Calculated properties

- cubic BiAgCs<sub>2</sub>Br<sub>6</sub>: MS2 lattice parameter along the a axis 11.311 Å; vs experiment: a = 11.29 Å (293 K, powder X-ray diffraction)
- orthorhombic PdS2 in Pbca: vdW-DF3-opt2 mean atomic volume 18.9 Å3/atom; vs experiment: volume = 18.99 Å³/atom (diffraction)
- K3GdF6 in P21/c: r2SCAN local spin moment on Gd 6.83 Bohr magnetons
- cubic Co<sub>3</sub>O<sub>4</sub> in Fd-3m: PBE0 bulk elastic modulus 234 GPa; vs experiment: bulk modulus = 190.5 GPa (polycrystal, 295 K, resonant ultrasound spectroscopy)
- cubic SnBaO<sub>3</sub>: BEEF-vdW sound velocity, longitudinal 6.02 km s⁻¹, speed of sound (shear) 3.61 km s⁻¹, Debye temperature θ<sub>D</sub> 485 K; vs experiment: longitudinal speed of sound = 6.37 km/s (at 95% of full density, at room temperature, by ultrasonic pulse-echo, on a polycrystal), transverse speed of sound = 3814 m/s (cubic, ceramic, ultrasonic pulse-echo), Debye temperature = 522 K (polycrystal, 95% dense, from elastic constants, ultrasonic pulse-echo sound speeds)
- NASICON-type RbTi<sub>2</sub>P<sub>3</sub>O<sub>12</sub>: PBEsol bulk elastic modulus 121 GPa; vs experiment: bulk modulus = 104 GPa (R-3c, single crystal, high-pressure single-crystal XRD)
- beta-Ga<sub>2</sub>Se<sub>3</sub> in Cc: r²SCAN+rVV10 lattice parameter along the a axis 6.675 Å, b lattice parameter 11.698 Å, c-axis lattice parameter 6.657 Å, ∠(a, c) 108.75 degrees; vs experiment: a = 6.661, b = 11.652, c = 6.649 Å (X-ray powder diffraction, on the paper's own axes)
- hexagonal MgB<sub>2</sub>: r²SCAN-L mean atomic volume 9.4 Å3/atom; vs experiment: volume = 9.68 Å³/atom (diffraction)
- 2H-WSe<sub>2</sub>: r²SCAN0 theoretical direct band gap 2.67 eV; vs experiment: smallest direct gap = 1.69 eV (as the energy of the A exciton, extrapolated to 0 K, by reflectance contrast spectroscopy, on a flake 20 nm thick)
- triclinic InHg<sub>7</sub>S<sub>6</sub>Cl<sub>5</sub> in P-1: HSE06+D3 theoretical direct band gap 2.59 eV
- rock-salt PbSe in Fm-3m: r²SCANh modulus of elasticity in shear (isotropic) 30.4 GPa, isotropic modulus of elasticity E 76.5 GPa, orientation-averaged Poisson's ratio 0.259, elastic constant C<sub>11</sub> 131 GPa, elastic constant C<sub>12</sub> 13.8 GPa, elastic constant C<sub>13</sub> 13.8 GPa; vs experiment: shear modulus = 26.2 GPa (isotropic average of measured elastic constants), Young's modulus = 64.8 GPa, Poisson's ratio = 0.29 (300 K, from measured sound speeds, ultrasonic pulse-echo), C11 = 124 GPa (cubic), C12 = 19.3 GPa (rock salt, 298 K)
- Ti2AlN in P63/mmc: optB86b-vdW elastic constant C<sub>33</sub> 294 GPa, elastic constant C<sub>44</sub> 130 GPa, elastic constant C<sub>66</sub> 124 GPa
- cubic V<sub>2</sub>MnO<sub>4</sub> in Fd-3m: revTPSS magnetic moment 0.14 μ_B/atom; vs experiment: saturation moment per atom = 0.3 μB (spinel, 4.2 K)
- B19 TiPd in Pmma: r²SCAN0 magnetic moment 0.69 μ_B/atom
- spinel MoNa<sub>2</sub>O<sub>4</sub>: r²SCANh electronic dielectric constant 2.74
- cristobalite-type BPO<sub>4</sub>: vdW-DF3-opt2 lattice parameter along the a axis 4.324 Å, c-axis lattice parameter 6.683 Å; vs experiment: a = 4.34, c = 6.65 Å (tetragonal, ordered low-cristobalite superstructure, 293 K, powder X-ray diffraction with LaB6 standard)
- δ-Y<sub>2</sub>S<sub>3</sub>: PBE theoretical band gap E<sub>g</sub> 1.50 eV; vs experiment: band gap = 2.58 eV (monoclinic)
- Ti2Ga in P63/mmc: PBE lattice parameter along the a axis 4.530 Å, c-axis lattice parameter 5.470 Å; vs experiment: a = 4.514 Å (B8_2 (Ni2In type))
- monoclinic Sn<sub>2</sub>K<sub>2</sub>S<sub>5</sub> in C2/c: optB86b-vdW formation enthalpy -0.84 eV per atom
- HfAu3 in Pmmn: PBEsol formation enthalpy -0.53 eV per atom
- orthorhombic Ga<sub>2</sub>Ru in Fddd: rev-vdW-DF2 formation enthalpy -0.36 eV per atom; vs experiment: formation enthalpy = -123 kJ/mol (give or take 0.017, by direct synthesis calorimetry)
- ZrGeO4 in I41/a: LAK mean atomic volume 10.8 Å3/atom; vs experiment: volume = 10.41 Å³/atom (diffraction)
- orthorhombic AlYO<sub>3</sub> in Pnma: r²SCAN+D4 bulk elastic modulus 213 GPa; vs experiment: bulk modulus = 192 GPa
- tetragonal TlSe in I4/mcm: PBE formation enthalpy -0.27 eV per atom; vs experiment: formation enthalpy = -61.3 kJ/mol (298 K)
- pyrite-type NiS2 in Pa-3: vdW-DF3-opt2 mean atomic volume 14.6 Å3/atom; vs experiment: volume = 15.32 Å³/atom (295 K, diffraction)
- tetragonal Sn<sub>3</sub>NaK<sub>3</sub>Se<sub>8</sub> in P4/nbm: PBE0 theoretical band gap E<sub>g</sub> 3.13 eV; vs experiment: Sn3NaK3Se8 (tetragonal): band gap = 2.2 eV
- CdCl2-type MnCl<sub>2</sub>: r²SCAN0 lattice parameter along the a axis 3.710 Å, c-axis lattice parameter 18.232 Å; vs experiment: a = 3.711 Å (hexagonal)
- hexagonal LiIO<sub>3</sub> in P6<sub>3</sub>: BLYP lattice parameter along the a axis 5.622 Å, c-axis lattice parameter 5.454 Å; vs experiment: a = 5.481 Å
- rock-salt TmTe in Fm-3m, 4f electrons in the valence: RPBE (remark: the same as without the splitting, since it is a metal in RPBE) NAC-corrected ω<sub>max</sub> at Γ 108 cm^-1; vs experiment: zone-centre LO phonon = 146 cm⁻¹ (IR reflectivity)
- Cs2CuCl4 in Pnma: rVV10 local spin moment on Cu 0.51 Bohr magnetons
- orthorhombic Mg<sub>3</sub>B<sub>2</sub>O<sub>6</sub> in Pnnm: HSEsol formation enthalpy -2.83 eV per atom
- hexagonal MnHoO<sub>3</sub> in P6<sub>3</sub>cm: vdW-DF3-opt2 (remark: in its own antiferromagnetic order; 4f moments left out) magnetic moment 0.00 μ_B/atom